Crystal & experimental value & Method & PBEsol volume at room temperature including vibrational effects [Å³ per atom] \\
\hline
rock-salt AsZr & AsZr (P63/mmc): volume 20.16 Å³/atom (diffraction) & PBEsol, at 300 K with vibrations & 19.91 \\
rock-salt AsSn & - & PBEsol, at 300 K with vibrations & 23.68 \\